First-principles data

- Mo3Nb2Ta (I4/mmm), I4/mmm chemical order, 56% hetero-pairs: PBEsol formation energy per atom -0.2 eV per atom
- BaSrGe4O6 (Amm2): PBEsol formation energy per atom -1.9 eV per atom
- AlCoMn6 (P4/mmm): SevenNet-l3i5 (machine-learned potential) formation energy per atom -0.1 eV per atom
- Ag2F5Pd (C2/m): HSE06 (remark: doubtful: it includes the strain energy of another functional's geometry) formation energy per atom -1.3 eV per atom
- Hg5ZnSe5Te (P3): OFR2 formation energy per atom -0.3 eV per atom
- BaSrSnS4 (P21/m): PBEsol formation energy per atom -1.4 eV per atom
- BaAl2HfO6 (R32): HSE06 formation energy per atom -3.0 eV per atom
- Y3Sc3AsSe5 (Cm): r2SCAN formation energy per atom -1.9 eV per atom
- Au3CuLa2Pb4 (P-4m2): PET-MAD-S 1.6 (machine-learned potential) formation energy per atom -0.4 eV per atom
- Cs2F6LaRb (Fm-3m): PET-MAD-S 1.6 (machine-learned potential) formation energy per atom -3.5 eV per atom
- ScCuP2Se6 (P-31c): r2SCAN+D3(BJ) formation energy per atom -0.6 eV per atom
- BaO8P2Si (C2/m): BEEF-vdW (remark: doubtful: it includes the strain energy of another functional's geometry) formation energy per atom -2.6 eV per atom
- Be2CdS4Zn (P3m1): HSE06 formation energy per atom -0.9 eV per atom
- Ge2S3Sn (P-3m1): PBEsol formation energy per atom -0.3 eV per atom
- Cd3HgS2Se2 (R3m): PBEsol formation energy per atom -0.5 eV per atom
- Cu3Mg3Sb4 (P-43m): r2SCAN formation energy per atom -0.1 eV per atom
- Cd4GeSTe4 (I4mm): HSE06 (remark: doubtful: it includes the strain energy of another functional's geometry) formation energy per atom -0.4 eV per atom
- CoLiSnTi (F-43m): LDA formation energy per atom -0.5 eV per atom
- Ni3O7P (R3m): PBEsol (remark: not the ground state; doubtful) formation energy per atom -1.1 eV per atom
- AlCV2 (R3m): HSE06 (remark: doubtful: it includes the strain energy of another functional's geometry) formation energy per atom -0.6 eV per atom; vs experiment: AlCV2 (P63/mmc): formation enthalpy = -188.3 kJ/mol (298 K, from measured equilibrium temperature)
- In2GaAlAs4 (I-42m): TM (remark: doubtful: it includes the strain energy of another functional's geometry) formation energy per atom -0.2 eV per atom
- ordered inverse spinel Mg2O4Ti: SevenNet-l3i5 (machine-learned potential) formation energy per atom -2.9 eV per atom; vs experiment: Mg2O4Ti (Fd-3m): formation enthalpy = -2163.3 kJ/mol, or -3.203 eV/atom (298 K)
- SnPtO4 (I41md): LDA (remark: doubtful: it includes the strain energy of another functional's geometry) formation energy per atom -1.4 eV per atom
- CHfTi (P4/nmm): RPA@r2SCAN formation energy per atom -0.3 eV per atom
- BrCN (I4mm): LDA formation energy per atom 0.4 eV per atom; vs experiment: BrCN (Pmmn): formation enthalpy = 33.58 kcal/mol, or 0.4854 eV/atom (298 K)
- MgCuO2 (Cmme): r2SCAN formation energy per atom -1.9 eV per atom
- Co4TaTi3 (R-3m): BEEF-vdW formation energy per atom -0.3 eV per atom
- Co5Pt2Rh (P3m1): MACE-MPA-0 (machine-learned potential) formation energy per atom 0.0 eV per atom
- FeO3Sb (Pnma): PBEsol (remark: not the ground state; doubtful) formation energy per atom -1.2 eV per atom
- Al4GaP4Sb (R3m): PET-OMAD-S (machine-learned potential) formation energy per atom -0.4 eV per atom
- USbTe (P4/nmm): PET-OMat-S (machine-learned potential) formation energy per atom -0.5 eV per atom
- Co5Ga2Mn (I4/mmm): LDA (remark: doubtful: it includes the strain energy of another functional's geometry) formation energy per atom -0.1 eV per atom